PBEsol gives Sc4AsP2Bi in #10 a transverse wave speed c_T in a polycrystalline solid of 3.022 km s⁻¹ and a Debye temperature derived from elastic moduli of 366.6 K.

SevenNet-0 (machine-learned potential) gives AuPtPdTi in #119 (remark: without LO-TO splitting) a maximum zone-center phonon frequency (no LO-TO splitting) of 157 cm^-1.

evGW0@r2SCAN predicts that CsBr2 in #12 has a calculated minimum direct energy gap of 4.300 eV.

r2SCAN predicts that YGeS in #129 has a ρ_ph(300 K) in the ab plane of 18.96 uOhm cm, a c-axis electron-phonon resistivity at 300 K of 356.0 uOhm cm, an electron-phonon coupling constant λ of 0.643 and a 300 K electron mean free path of 6.139 nm.

OFR2 gives SiSn in R-3m (+0.5% uniaxial strain along [0001]) a V/N of 26.8 A^3/atom.

revTPSS predicts that ordered AlSb0.75As0.25 in #215 has a heat of formation of -0.16 eV/atom.

r2SCAN gives B4N3As in #156 (+2.4% equibiaxial strain in (0001)) (remark: doubtful: the k-mesh, or the interpolation on it, may be too coarse) an electron-phonon coupling constant λ of 0.465.

rVV10 gives α-AuO2F6 a wavenumber of the lowest-lying optical phonon at the Brillouin zone centre (negative if imaginary) of 82.18 cm^-1.

RPA@r2SCAN gives InIrHfMg in #216 a heat of formation of -0.38 eV/atom.

PBEsol gives Fe3VZr2 in #166 (pressurized to 12 GPa) (remark: without LO-TO splitting) a maximum zone-center phonon frequency (no LO-TO splitting) of 369 cm^-1.

optPBE-vdW gives Ti3S3Se2Te in #156 a calculated electronic band gap of 0.00 eV.

DD-RSH-CAM predicts that RbKI2O6 in Pm has a calculated electronic band gap of 4.50 eV.

LDA gives PtGe in #156 a density of electronic states g(E) within roughly 0.2 eV on either side of the Fermi level of 0.534 states/eV per atom.

r2SCAN predicts that AuAg2Li3At6 in #157 has a calculated electronic band gap of 1.23 eV.

HSE06 gives SnTaZr in #129 (remark: doubtful: it includes the strain energy of another functional's geometry) a heat of formation of -0.43 eV/atom.

PBEsol gives CuNiZn2 in #123 an electron-phonon resistivity at 300 K of 5.0 uOhm cm.

PBEsol gives Y4Te3S4 in #12 (remark: without LO-TO splitting) a maximum zone-center phonon frequency (no LO-TO splitting) of 322 cm^-1.

PBEsol gives BiNaSeTe in #160 (remark: without LO-TO splitting) a maximum zone-center phonon frequency (no LO-TO splitting) of 159 cm^-1.

PET-OMAD-S (machine-learned potential) gives PNO in #145 a V/N of 11.3 A^3/atom.

PBEsol+DMFT predicts that B19 TiPd in Pmma has a max. long-lived d moment (PM state) of 0.308 Bohr magnetons, a largest instantaneous d-shell moment m_inst of 1.677 Bohr magnetons and a quasi-particle mass in units of the bare band mass of 1.282.

HSE06 gives W2ZrS5Se in #8 (+2.25% equibiaxial strain in (001), other strain components zero) a calculated electronic band gap of 0.00 eV.

HSE06 predicts that wurtzite GaAs in P63mc (+6.75% shear strain between [0001] and [11-20]) (remark: without LO-TO splitting) has a maximum zone-center phonon frequency (no LO-TO splitting) of 270 cm^-1. In experiments on GaAs (P63mc), the highest zone-centre phonon is 267 cm⁻¹ (nanostructure, Raman scattering at room temperature).

PET-MAD-S 1.6 (machine-learned potential) predicts that TiAg2Li2S4 in #21 (remark: without LO-TO splitting) has a maximum zone-center phonon frequency (no LO-TO splitting) of 434 cm^-1.

PET-OMat-S (machine-learned potential) predicts that Cu3Sr in #166 has a bulk modulus of 53 GPa.